DFT results

Compound	Symmetry	Case	expt.	Method	Remark	Result
palmierite-type Ba3Nb2O8	R-3m	-3% biaxial strain in the (10-10) plane	unstrained Ba3Nb2O8 (R-3m): volume = 17.29 Å³/atom (diffraction)	DFT-LDA	-	volume 16 Å³ per atom
magnesium orthovanadate (Mg3V2O8)	Cmce	+1% biaxial strain in the (100) plane	-	MACE-MPA-0 (machine-learned potential)	-	volume 12 Å³ per atom
Fe2Ga3	P-3m1	-	-	r2SCAN meta-GGA	-	net magnetic moment μ 0.9 μB per atom
K3F2Br	Immm	+1.5% uniaxial strain along [100]	-	r2SCAN meta-GGA	-	distance from bromine to the furthest atom in its first coordination sphere 3.499 angstrom; mean ε_trans -0.403 %
Fe7Pd	Im-3m	-	-	PET-OMat-S (machine-learned potential)	-	formation energy 0.1 eV/atom
CuCl3	C2/m	-3.6% uniaxial strain along [001]	-	HSE06+D3(BJ)	-	net magnetic moment μ 0.0 μB per atom
Ti4VMo3C4	R3m	-	-	DFT (PBEsol)	-	formation energy -0.5 eV/atom
RuIn3	P4_2/mnm	+1.6% uniaxial strain along [110]	-	r2SCAN meta-GGA	without LO-TO splitting	top zone-centre optical mode 245 cm^-1